DFT results

- clean (110) facet of W, reaction MoOCl4 → MoOCl3* + Cl* at a full inhibitor layer of ethanol (bound by EtOH → C2H5O* + ½ H2; 6.7 per nm²), 1.48 nm² surface unit cell, gas-phase pressure of 10 Pa: transition-state theory on rev-vdW-DF2//r2SCAN+rVV10 (remark: not checked against measurements; each molecule is taken to wait as the bound ion; from a constrained structure, not a true saddle; includes a rearrangement of the surface; the adsorbed precursor is ionized, so this holds only at about one per cell; the top may be a constrained point on the way into the layer; with estimated vibrations) log10 of the net rate per site in s⁻¹ at 250 °C, ignoring competing reactions -7.9, log10 of the net rate per site in s⁻¹ at 400 °C, ignoring competing reactions -3.5, log10 of the net rate per site in s⁻¹ at 550 °C, ignoring competing reactions -2.6
- an isolated pair of neutral Na and Ru atoms, lowest electronic state found, spin-unrestricted: scalar-relativistic r2SCAN net unpaired electron count at an internuclear distance of 2.4 Å 3
- SiCl2CH3(a) → CH3(a) + SiCl2(a) at the Si-terminated WSi2(112) surface, tetragonal polymorph: optB88-vdW//rev-vdW-DF2 (remark: not checked against measurements) energy change of the surface reaction, each species adsorbed on its own -0.14 eV
- amorphous oxide with a metal composition of In:Ga:Zn = 1:3:6, O atom (bonded to 1 Ga and 2 Zn; 3.07 Å from the defect) at interstitial H (charge -1; as a hydroxyl; nearest metals Ga at 2.3 Å, Zn at 2.4 Å, Zn at 2.5 Å, Zn at 2.6 Å and Zn at 2.6 Å): LAK on r2SCAN geometries (remark: such values missed their lab check; a learned potential made the glass; metals trap two of the electrons, and in HSE06 such forms are almost never as stable as charge +1; includes a lasting rearrangement of the glass) ¹⁷O C_Q 4.74 MHz
- aqueous cleavage of the Si-O bond of Si(OH)-O at a bridgehead of the cage Si(OSiH2O)3SiH (a cluster model of SiO2) by OH⁻, plus 3 explicit H2O, etchant conc. 1 M, proceeding associatively: B3LYP-D4/C-PCM (remark: this method missed its lab check) free energy rise between the two structures that determine the ωB97M-V barrier (25 °C) 76.2 kJ/mol
- gas-phase reaction Si(OMe)3(StBu) → Si(OMe)3 + StBu: a collision-limit estimate on PBE0-D3(BJ) (remark: not checked against measurements) log10 of an upper bound on the high-pressure rate constant in s⁻¹ at 200 °C -22.1, log10 of an upper bound on the high-pressure rate constant in s⁻¹ at 300 °C -14.7, log10 of an upper bound on the high-pressure rate constant in s⁻¹ at 400 °C -9.6
- amorphous HfO2 with 6.7 OH per nm², reaction APTES → C9H22NO3Si* + H* (by N-H scission; APTES = (3-aminopropyl)triethoxysilane), 1.19 nm² cell, gas at 10 Pa: transition-state theory on HSE06-D3(BJ)//r2SCAN+rVV10 (remark: r2SCAN+rVV10 missed its lab check on sticking probabilities; a by-product's leaving isn't counted; a higher saddle may lie on the way; an unconfirmed saddle; one patch of a glass that a learned potential made; the product can fall back, so it assumes a further step that takes 1 s; with estimated vibrations) log10 of the net rate per site in s⁻¹ at 150 °C, ignoring competing reactions -11.1, log10 of the net rate per site in s⁻¹ at 250 °C, ignoring competing reactions -9.0, log10 of the net rate per site in s⁻¹ at 350 °C, ignoring competing reactions -7.9, log10 of the net rate per site in s⁻¹ at 450 °C, ignoring competing reactions -8.9
- Hf0.5Zr0.5O2:(Al,F) in the polar Pca2₁ phase, 3.12% cation-site Al and 1.56% anion-site F, zero external stress, single Zr16Hf15AlO63F SQS cell, concerted ferroelectric switching by O migration across the cation layers via Pbcm: HSE06 on r2SCAN+rVV10 geometries (remark: not checked against measurements) energy barrier for polarization reversal 174.0 meV per formula unit
- dissociation of adsorbed CH3CCH into adsorbed CH2CCH and an adsorbed H atom on Si-terminated PtSi(011) (axes b < a < c): RPBE//rev-vdW-DF2 (remark: no saddle, as the path falls straight to the products) ΔE_max of the proposed path vs. adsorbed reactant 1.47 eV, Ea,app along the proposed path (gas-phase reactant as reference) -0.22 eV
- OH⁻-induced splitting of SiF3-OSiH3 (SiO2 model cluster) at its Si–O bond under aqueous conditions, plus 3 explicit H2O, etchant conc. 1 M, proceeding associatively: r2SCAN-D4/SMD//B3LYP-D4 (remark: this method missed its lab check) Gibbs free energy of association of the separated reactants into the reactant complex at 25 °C 29.1 kJ/mol, Gibbs free energy of the first intermediate (adduct) relative to the separated reactants at 25 °C -73.3 kJ/mol, ΔG_TS2 relative to the free reactants (Si-O bond forming, T = 25 °C) -47.5 kJ/mol, ΔG of the second intermediate vs. separated reactants (adduct, 25 °C) -48.9 kJ/mol, free energy of the third transition state (2 hydrogen transfers) relative to the isolated reactants at 25 °C -18.4 kJ/mol, Int3 adduct free energy vs. free reactants (25 °C) -27.9 kJ/mol
- gas-phase reaction Bi(tBu)Cl2 → BiCl2 + tBu: CCSD(T)//PBE0-D3(BJ) (remark: not checked against measurements) bond dissociation enthalpy at 298 K 200.6 kJ/mol
- surface reaction MoO(OH)Cl2(ads) + H(ads) → MoOCl2(ads) + H2O(ads) on Mo(321): harmonic transition-state theory on rev-vdW-DF2 (remark: this method missed its lab check on barriers; only an estimate, as no saddle converged; further bonds break past the saddle) log10 of the forward rate constant in s⁻¹ at 200 °C, per site at unit coverages -4.8, log10 of the forward rate constant in s⁻¹ at 300 °C, per site at unit coverages -1.5, log10 of the forward rate constant in s⁻¹ at 400 °C, per site at unit coverages 0.9, log10 kb (s⁻¹ per site, unit coverages) at 300 °C 9.6
- clean TiN(100) surface, reaction Mo(NMe2)4 → C8H23MoN4* + H* (by C-H scission, on the surface's metal atoms; Mo(NMe2)4 = tetrakis(dimethylamido)molybdenum) at a full inhibitor layer of acetylacetone (enol) (bound by Hacac → C5H7O2* + ½ H2; 3.4 per nm²), 1.78 nm² surface unit cell, gas-phase pressure of 10 Pa: transition-state theory on rev-vdW-DF2//r2SCAN+rVV10 (remark: not checked against measurements; from a constrained structure, not a true saddle; its electronic state is in doubt; the final products' energy is unknown; with estimated vibrations) log10 of the net rate per site in s⁻¹ at 150 °C, ignoring competing reactions -44.0, log10 of the net rate per site in s⁻¹ at 250 °C, ignoring competing reactions -36.9, log10 of the net rate per site in s⁻¹ at 350 °C, ignoring competing reactions -32.0
- clean NiAl(110) surface, Cl atom (in Cl5Si2; bonded to Si; one of 5 alike) of reacted Si2Cl6 (split into Cl5Si2 (on Ni) and Cl (on Al and Ni)), coverage = 1.08/nm2: r2SCAN ΔSCF on r2SCAN+rVV10 geometries (remark: not checked against measurements; other products may be lower) Cl 2p3/2 core-level shift (CLS) from Cl bound to Si in gas-phase Si2Cl6 after conversion to the vacuum scale by adding the adsorbate-free surface's work function -1.86 eV, initial-state term of ΔEB(Cl 2p3/2) relative to Cl attached to Si in Si2Cl6 gas, after adding the work function Φ of the adsorbate-free surface -0.21 eV, final-state term of ΔBE(Cl 2p3/2) vs. Cl bonded to Si in gas-phase Si2Cl6, after adding the work function Φ of the adsorbate-free surface -1.65 eV
- diamond cubic Si (space group Fd-3m), interstitial F next to interstitial O, charge 0, spin 1/2, about Cs symmetry, nucleus: Si with 4 Si at 2.35 to 2.37 Å, 3.16 Å from the atom with the most spin, mean of 2 alike: r2SCAN on HSE06 geometries (remark: this charge is never the stable one; the isotropic part lacks core polarization) Fermi-contact hyperfine coupling a for silicon-29 -38.3 MHz, ²⁹Si anisotropic hyperfine parameter b (with A∥ = a + 2b) 1.85 MHz
- non-crystalline Al2O3 with 7.2 surface OH groups per square nanometer, reaction O-H* + MoO2Cl2 → O-MoO2Cl* + HCl at a full inhibitor layer of (diethylamino)trimethylsilane (bound by SiMe3(NEt2) + H* → SiC3H9* + C4H11N; 2.7 per nm²), slab cell with a surface area of 1.11 nm²: r2SCAN+rVV10 (remark: not checked against measurements; one patch of a glass that a learned potential made; the slab has a lower form) transition-state energy referenced to the reactants at infinite separation 0.11 eV, Ea from the adsorbed state 0.71 eV, reaction energy from the separated reactants to the adsorbed products -0.38 eV, ΔE_rxn (separated reactants → separated products) -0.26 eV
- cleavage of the SiF2–CF3 bond in gas-phase Si(CF3)F2: ωB97M-V//ωB97X-D3(BJ) (remark: not checked against measurements) bond dissociation energy D_0 1.30 eV
- the gas-phase dissociative electron attachment e⁻ + SnMeCl → SnMe⁻ + Cl: r2SCAN-D4//ωB97X-D3(BJ) (remark: not checked against measurements) minimum energy thermochemically required for the reaction at 0 K 2.98 eV
- amorphous Si3N4 film surface with NH2 and NH site densities of 4.3 and 4.3 nm⁻², respectively, reaction N-H* + Mo(NtBu)2(NMe2)2 → N-Mo(NtBu)2(NMe2)* + HNMe2 (Mo(NtBu)2(NMe2)2 = bis(tert-butylimido)bis(dimethylamido)molybdenum) at a full inhibitor layer of acetylacetone (enol) (bound by Hacac + NH2* → C5H7O2* + NH3; 3.4 per nm²), less one molecule per cell,, slab cell with a surface area of 1.16 nm²: optB88-vdW//r2SCAN+rVV10 (remark: not checked against measurements; crowded by its periodic images; from a constrained structure, not a true saddle; its edge-sharing tetrahedra may be unusually reactive; one patch of a glass that a learned potential made; the slab has a lower form) Ea from the adsorbed state 3.35 eV
- RhSi (space group No. 62), V_Rh defect: PBEsol + dilute-defect thermodynamics (remark: not checked against measurements) effective energy of formation of the defect at low temperature, stoichiometric crystal 2.21 eV
- an extra K atom in amorphous TiO2, Fermi level at mid-gap: HSE06 on r2SCAN geometries (remark: not checked against measurements; a learned potential made the glass) minimum-energy charge state q 1 e
- gas-phase reaction Al(C2H5)3 → Al(C2H5)2(CH2) + CH3: r2SCAN+rVV10//PBE0-D3(BJ) (remark: not checked against measurements) ΔH_298K of reaction 310.5 kJ/mol
- 1H-CaAlSi (space group P-6m2): RPBE cell parameter a 4.237 Å, cell parameter along the c axis 4.454 Å [expt.: a = 4.196, c = 4.414 Å (hexagonal 1H, flat AlSi planes, single crystal, synchrotron x-ray and neutron diffraction)]
- the gas-phase reaction Ir(allyl)(C2H4)2 + NH3 → Ir(NH2)(C2H4)2 + propene: r2SCAN-D4//PBE0-D3(BJ) (remark: not checked against measurements) ΔH_298K for the reaction 104.9 kJ/mol
- gas-phase dissociative ionization e⁻ + Pt(MeCp)Me → PtMe + MeCp⁺ + 2 e⁻: ωB97M-V//ωB97X-D3(BJ) (remark: not checked against measurements; a ground state's spin is unsure) minimum energy thermochemically required for the reaction at 0 K 10.30 eV
- P42/nmc-phase Hf0.5Zr0.5O2 whose cation sites are 3.12% Sr and whose O sites are 1.56% vacant, the vacancies compensating the dopant, Zr16Hf15SrO63 SQS supercell, one configuration, matched to the polar phase's (111) plane at +3% biaxial strain, own lowest-energy orientation: HSE06 on r2SCAN+rVV10 geometries (remark: not checked against measurements; the tetragonal cell is distorted, and is tetragonal only on average) calculated bandgap energy (counting any defect levels) 5.55 eV
- H-containing amorphous SiBCN (8 at.% H, simulated as Si28B24N54C8H10), reaction B-C + H2O → B-OH + H-C of one molecule with one B-C bond, for one typical 1.55 Å bond joining the target B (neighbors: 2 N, 1 C) to the leaving C (neighbors: 2 B, 2 Si, angles to this bond 99°, 111° and 118°): rev-vdW-DF2 on r2SCAN+rVV10 geometries (remark: barely checked against measurements; the glass is a bond-switching model; this glass's gap and easiest reactions may be those of defects; probably about 0.2 eV too low, to judge by coupled cluster on molecules) transition-state energy relative to the gas-phase molecule and pristine glass 1.41 eV, activation energy Ea from the lowest-energy pre-reaction state at the bond 1.97 eV
- organosilicate glass (SiCOH) with CH2 as a quarter of its bridges (modelled as Si32C16O48H32), reaction Si-O + HF → Si-F + H-O of one molecule with one Si-O bond, at one 1.63 Å bond picked for a low transition state, with the attacked Si bonded to 3 O and 1 C, and the leaving O to 2 Si at an angle of 138° to the bond: rev-vdW-DF2 on r2SCAN+rVV10 geometries (remark: the same calculation in r2SCAN+rVV10 missed its lab check on reaction energies; the glass is a bond-switching model) ΔE_rxn (vs. free molecule + empty glass, negative = favourable) -0.34 eV
- gas-phase reaction Ni(dmp)2 → Ni(dmp) + dmp, dmp: 3-dimethylaminopropyl: ωB97M-V//PBE0-D3(BJ) (remark: not checked against measurements; unsure, as CCSD(T) disagrees) bond dissociation enthalpy at 298 K 295.6 kJ/mol, reaction free energy at 298 K and 1 bar 220 kJ/mol, reaction free energy at 500 K and 1 bar 168 kJ/mol, reaction free energy at 700 K and 1 bar 116 kJ/mol
- gas-phase dissociation AsH2(NHMe) → AsH2 + NHMe: B2GP-PLYP-D3(BJ)//ωB97X-D3(BJ) (remark: not checked against measurements) bond dissociation energy D_0 2.50 eV
- N DB with three Ga back bonds near the Al2SiO5/(0001) GaN interface, distance from interface 2 1.2 Å, within GaN, (000-1) N-face in contact with Al2SiO5: DFT-HSE06 (remark: one site in one model; this method failed its lab check on Si and SiC) defect transition level (+1/0) above EV of GaN 0.81 eV, distance below the GaN CBM of the Fermi level at which charge states +1 and 0 have equal formation energy 2.40 eV, E(+1/0) − EV, with EV of amorphous Al2SiO5 1.76 eV, (+1/0) charge transition level below the CBM of amorphous Al2SiO5 3.96 eV, defect transition level (0/-1) above EV of GaN 1.65 eV, distance below the GaN CBM of the Fermi level at which charge states 0 and -1 have equal formation energy 1.56 eV
- freestanding (101)-oriented Hf0.5Zr0.5O2 thin film 12 cation layers thick, cut from the ferroelectric orthorhombic Pca2_1 phase, polar direction c, Hf/Zr/Hf/Zr plane sequence, 1×2 slab cell, O²⁻ addition (positive face) and removal (negative face), 1 of each per 74 Å² cell: r2SCAN+rVV10 (remark: not checked against measurements) γ_surf (mean of both faces) 2.07 J m⁻², energy with respect to the bulk monoclinic (P21/c) phase 434.5 meV per cation, parent bulk phase energy with the monoclinic (P21/c) bulk set to zero 38.7 meV per cation, reaction energy ΔEr for placing charges on the bare slab's two surfaces (per pair, exothermic if negative) -2.379 eV, vacuum level difference between the polar faces (positive minus negative) 0.95 eV, ionisation energy change ΔIE from the bare film (bulk band-edge reference, two-face average) 0.06 eV